## YPd2Sn (space group Fm-3m)
MACE-MPA-0 (machine-learned potential) results
volume: 19.8 Å³ per atom
lab value: volume = 18.81 Å³/atom (diffraction)

## AgZnSH (space group R-3m)
r²SCAN+D3(BJ)-ATM+SOC results
volume: 15.2 Å³ per atom

## chi-WCo3, under uniaxial strain of -2% in the [0001] direction
PET-OMat-S (machine-learned potential) results
volume: 11.4 Å³ per atom
lab value: unstrained WCo3 (P63/mmc): volume = 11.69 Å³/atom (diffraction)

## intermetallic FePtNi (space group I4mm), ε_biax = +1.6% in the (110) plane
LDA results
volume: 12.2 Å³ per atom

## intermetallic Pd3Zn (space group Pm-3m), ε_biax = +1.5% in the (001) plane
PET-OMAD-S (machine-learned potential) results
volume: 14.2 Å³ per atom

## PdAgZn2 (space group Fm-3m)
r²SCAN results
volume: 14.7 Å³ per atom

## ordered Mg0.4Zn0.6S0.6Te0.4 (space group R3m)
AM05 results
volume: 24.7 Å³ per atom

## intermetallic Nb7Mo (space group P4/mmm)
PBEsol results
volume: 17.2 Å³ per atom

## Zr3MoRu2 (space group P4/mmm)
r²SCAN results
volume: 17.7 Å³ per atom

## cesium aluminum selenide (CsAlSe2) (space group Ama2)
rev-vdW-DF2 results
volume: 38.6 Å³ per atom

## Y2CN2O2 (space group P-3m1)
PET-MAD-S 1.6 (machine-learned potential) results
volume: 13.9 Å³ per atom

## lead selenide (PbSe2) (space group Fd-3m)
PET-OMat-S (machine-learned potential) results
volume: 30.0 Å³ per atom

## ordered MgS0.5Te0.5 (space group R3m)
r²SCAN+D3(BJ) results
volume: 27.4 Å³ per atom

## Cs2SrZn2S4 (space group C2/m)
r²SCAN results
volume: 28.2 Å³ per atom

## L21 FeCo2Ge, under uniaxial strain of -1.2% in the [110] direction
HSE06 results
volume: 11.6 Å³ per atom

## ordered Mg0.8Zn0.2S0.4Te0.6 (space group R3m)
r²SCAN results
volume: 28.0 Å³ per atom

## clinopyroxene MgGeO3
r²SCAN results
volume: 10.9 Å³ per atom
lab value: volume = 10.88 Å³/atom (293 K, diffraction)

## YVSe4 (space group I41/a)
LDA results
volume: 23.5 Å³ per atom

## intermetallic EuNiZnAl2 (space group I4mm)
rVV10+U results
volume: 19.2 Å³ per atom

## cadmium mercury zinc telluride (Cd2HgZn3Te6) (space group P3m1)
PBEsol results
volume: 31.0 Å³ per atom

## Sc2NaCuO4 (space group R-3m), 1 + 1 superlattice
PBEsol results
volume: 13.3 Å³ per atom

## AlB2N3 (space group P3m1), under uniaxial strain of +1% in the [11-20] direction
PBEsol results
volume: 7.4 Å³ per atom

## delta′-NbN
PET-OMat-S (machine-learned potential) results
volume: 10.9 Å³ per atom
lab value: volume = 10.55 Å³/atom (diffraction)

## tantalum phosphide (TaP) (space group I41md)
r²SCAN results
volume: 15.7 Å³ per atom

## ZrGe (space group Cm), at 3 GPa
PBEsol results
volume: 19.0 Å³ per atom

## intermetallic Ta2WIr (space group Fm-3m)
SevenNet-l3i5 (machine-learned potential) results
volume: 16.6 Å³ per atom

## silver manganese oxide (AgMnO2) (space group P2/c)
PBEsol results
volume: 11.8 Å³ per atom

## intermetallic HfMo5 (space group P4/mmm)
TPSS results
volume: 16.4 Å³ per atom

## tantalum molybdenum carbide (TaMoC2) (space group P-6)
PET-MAD-S 1.6 (machine-learned potential) results
volume: 11.5 Å³ per atom

## zinc scandium tin nitride (ZnSc2SnN4) (space group I-4)
PET-MAD-S 1.6 (machine-learned potential) results
volume: 14.0 Å³ per atom

## Zr2Co3Al (space group R-3m)
r²SCAN results
volume: 14.2 Å³ per atom

## InGa2PSb2 (space group Cm)
PET-OMat-S (machine-learned potential) results
volume: 29.0 Å³ per atom